Computed values

HSE run on BaTa4C6 (#123) (remark: doubtful: it includes the strain energy of another functional's geometry) finished: ΔH_f = 0.60 eV atom⁻¹
HSEsol run on In3GaTa4O16 (C2), on the lattice of In3GaV4O16 finished: theoretical band gap E_g = 5.59 eV
WC run on Pb2MgZnTe4 (Pm) finished: electron effective mass = 0.49 mₑ
r2SCAN+D3(BJ) run on SbTeSe4 (#15) finished: density ρ = 5.829 g/cm^3, mean distance to the closest neighbouring atom = 2.791 angstrom, unit-cell parameter a = 13.43 angstrom, lattice parameter b = 7.774 angstrom, c lattice constant = 12.54 angstrom, conventional unit cell angle β = 100.4 °
PET-OMat-S (machine-learned potential) run on ordered Mg0.4Cd0.2Zn0.4Se (#119) finished: G_H = 19.14 GPa, isotropic Young's modulus in the Voigt–Reuss–Hill (VRH) scheme = 50.69 GPa, C11 = 79.50 GPa, C12 = 24.04 GPa, C13 = 40.06 GPa, C33 = 65.68 GPa
r2SCAN+rVV10 run on Na2AsGeH (#11) finished: density ρ = 3.290 g/cm^3, mean distance to the closest neighbouring atom = 2.087 angstrom, unit-cell parameter a = 5.819 angstrom, lattice parameter b = 3.750 angstrom, c lattice constant = 9.259 angstrom, conventional unit cell angle β = 103.6 °
r²SCAN run on MnAlGe (#59), ↑↓↑↓ spin order (remark: doubtful) finished: average volume per atom = 15.8 Å3/atom; vs observed: MnAlGe (P4/nmm): volume = 15.15 Å³/atom (diffraction)
r2SCAN+D3(BJ) run on C6Al2Cl10N2S4 (P-1), at 1 GPa finished: minimum optical phonon frequency ω_min at the Γ point (imaginary modes negative) = 37.13 cm-1
PET-OMat-S (machine-learned potential) run on Fe7Co2 (#164), (0001) biaxial strain, ε_∥ = +1.5%, ε_⊥ = 0 finished: strain energy per atom = 6.863 meV atom⁻¹, avg. in-plane stress (+ = tension) = 6.221 GPa
LDA run on Ni3AgIn4 (#123), ordered P4/mmm structure with 50% unlike-atom pairs (remark: doubtful: it includes the strain energy of another functional's geometry) finished: ΔE relative to the Im-3m configuration = -22.55 meV atom⁻¹
PBEsol+SOC run on Sr3Ru2Se7 (#139) finished: density of states N(E) averaged over approximately E_F ± 0.4 eV = 0.724 states/eV per atom
HISS run on Sc3Cu4 (I4/mmm), -1.6% biaxial strain in the (001) plane finished: net magnetic moment μ = 0.14 μB/atom
rVV10 run on ordered MoS1.75Te0.25 (#156) finished: C44 = 13.76 GPa, Poisson's ratio (Hill) = 0.242
GGA-PBEsol run on MoRuCo (Amm2) finished: average volume per atom = 12.8 Å3/atom
MACE-MPA-0 (machine-learned potential) run on CuCoNiSn2 (#156) finished: average volume per atom = 16.0 Å3/atom
RPA@r2SCAN run on NbWPtCu (#25) finished: ΔH_f = -0.11 eV atom⁻¹